DFT results

In the lab, Er (P63/mmc) shows a bulk modulus of 44 GPa (hcp, equation of state fit).
Q: What does AM05 give for Er (P63/mmc)?
A: The bulk modulus is 46 GPa.

In the lab, WC (P-6m2) shows a bulk modulus of 384 GPa (WC-type (Bh), given as compressive modulus).
Q: What does PBE0 give for delta-WC?
A: The bulk modulus is 429 GPa.

Experimentally, YbS (Fm-3m) has a bulk modulus of 72 GPa.
Task: estimate the r2SCAN result for rock-salt YbS (No. 225).
Answer: bulk modulus 70 GPa

Measurements on BiMn2O5 (Pbam) find a bulk modulus of 138 GPa (synchrotron powder XRD in diamond anvil cell).
Q: What does r2SCAN+rVV10, Reuss's bound, as under hydrostatic pressure give for BiMn2O5 (Pbam)?
A: The bulk modulus is 149 GPa.

Q: What does r2SCAN+D4, Reuss's bound, as under hydrostatic pressure give for the barium zinc fluoride BaZnF4 (No. 36)?
A: The bulk modulus is 58 GPa.

In the lab, Be2B (Fm-3m) shows a bulk modulus of 126 GPa (ceramic, ultrasonic velocity).
Q: What does LDA give for antifluorite Be2B (No. 225)?
A: The bulk modulus is 157 GPa.

Q: What does HSE06 give for CsMnBr3 (P63/mmc)?
A: The bulk modulus is 12 GPa.

In the lab, Al3Sc (Pm-3m) shows a bulk modulus of 91.5 GPa (L12 ordered cubic, 298 K).
Q: What does revPBE give for L12 Al3Sc?
A: The bulk modulus is 84 GPa.